Calculated properties

monoclinic CoGe (C2/m), -1.2% biaxial strain in the (001) plane | PBEsol | cell parameter a: 11.39 Å | lattice constant b: 3.668 Å | cell length c: 4.903 Å | D_calc: 8.654 g/cc | mean nearest-neighbour distance: 2.351 Å | minimum distance from Ge to its nearest neighbors: 2.332 Å; vs measured: CoGe (C2/m): a = 11.65, b = 3.807, c = 4.945 Å (on the paper's own axes); unstrained CoGe (Ni3Sn4 type, C2/m): density 8.24 g/cm³ (pycnometric)
D022 GaMn3 (I4/mmm) | LDA (remark: doubtful) | E_form: -0.01 eV/atom
HfSeTe, 2D form | PBE | average in-plane Young's modulus Y2D: 58.25 N/m
trigonal ordered In0.25Ga0.75Se0.5S0.5 (P3m1), (10-10)-plane biaxial strain: +3.6% | LDA | electron effective mass: 0.13 m_e
hexagonal Ga5Hg (P-6m2) | r2SCAN | E_form: 0.17 eV/atom
orthorhombic AlIn2PAs2 (Imm2), [010], [001] shear strain component = +4.5% | rev-vdW-DF2 | calculated band gap: 0.25 eV
monoclinic ordered In0.5Ga0.5N (Cm), [100], [010] shear strain component = +3.6% | PBE0@PBE | calculated band gap: 2.05 eV; vs measured: In0.5Ga0.5N (alloy, wurtzite, P63mc): band gap 1.75 eV (film, 295 K, optical absorption)
Heusler MnNi2Ge | PBEsol | total magnetic moment per atom: 0.99 μB per atom
tetragonal TiAl2SrO6 (P4/mmm) | PBE | E_form: -2.70 eV/atom
trigonal CoRu6Mo3 (P3m1), (0001)-plane biaxial strain: -1.5% | PET-OMat-S (machine-learned potential) | energy relative to the unstrained structure: 10.16 meV/atom | mean in-plane stress (negative in compression): -7.948 GPa
monoclinic NiPt2IrSi4 (Pm), (100)-plane biaxial strain: -3% | PBE | DOS near EF (about ±0.2 eV): 0.241 states/eV per atom
Zr2HfSe5Te, 2D form | PW91 | calculated band gap: 0.00 eV
β-trisilicon tetranitride (P63/m), initial space group P63/m | HSE06@PBE | calculated band gap: 5.79 eV; vs measured: Si3N4 (amorphous): band gap 5.0 eV (298 K)
orthorhombic AlGa2As3 (Imm2), +1% strain applied along the [010] axis | GFN1-xTB (tight binding) (remark: without LO-TO splitting) | highest optical phonon frequency at Γ: 321 cm-1
tetragonal strontium disilicide, (110)-plane biaxial strain: -1.5% | PBE | cell parameter a: 4.450 Å | cell length c: 13.62 Å | D_calc: 3.541 g/cc | mean nearest-neighbour distance: 2.599 Å | minimum distance from Si to its nearest neighbors: 2.318 Å | longest Si bond length in the first coordination shell: 2.477 Å; vs measured: SrSi2 (α-ThSi2 type, I41/amd): density 3.51 g/cm³ (high-pressure high-temperature synthesised form, X-ray diffraction); unstrained SrSi2 (α-ThSi2 type, I41/amd): a = 4.438, c = 13.83 Å
trigonal ordered In0.5Al0.5N (P3m1), +3% strain along [0001], no Poisson relaxation | PBE (remark: doubtful) | mean high-frequency relative permittivity: 7.413
MgNiO2 (R-3m) | PBE | cell parameter a: 3.014 Å | cell length c: 14.43 Å | D_calc: 5.046 g/cc | mean nearest-neighbour distance: 2.112 Å
tetragonal RuZrSr2O6 (I4/m), (001)-plane biaxial strain: -4.5% | MACE-MPA-0 (machine-learned potential) | volume per atom: 12.7 Å3/atom
monoclinic CoMnSb4 (P2/m), +1% strain applied along the [100] axis | PBEsol | volume per atom: 20.2 Å3/atom
trigonal MoW2ZrN4 (P3m1) | PET-OMat-S (machine-learned potential) | volume per atom: 10.6 Å3/atom
GeZrO4 (R-3m) | rSCAN | hole effective mass (harmonic mean over directions): 1.486 m_e
trigonal ordered Mg0.25Cd0.75S0.5Te0.5 (P3m1) | PBE | c33: 71.98 GPa | c44: 12.82 GPa | Poisson's ratio from the Hill-averaged bulk and shear moduli: 0.341 | longitudinal sound velocity vl (polycrystalline): 3.630 km s⁻¹ | aggregate shear-wave velocity VS: 1.782 km s⁻¹ | θD^el: 191.5 K
cinnabar HgTe (P3121), at 3 GPa | PW91 | volume per atom: 27.9 Å3/atom; vs measured: HgTe (F-43m) at ambient pressure: volume 33.70 Å³/atom (diffraction)
orthorhombic Ag3Sb (Pmm2) | r2SCAN | volume per atom: 19.7 Å3/atom; vs measured: volume 18.93 Å³/atom (diffraction)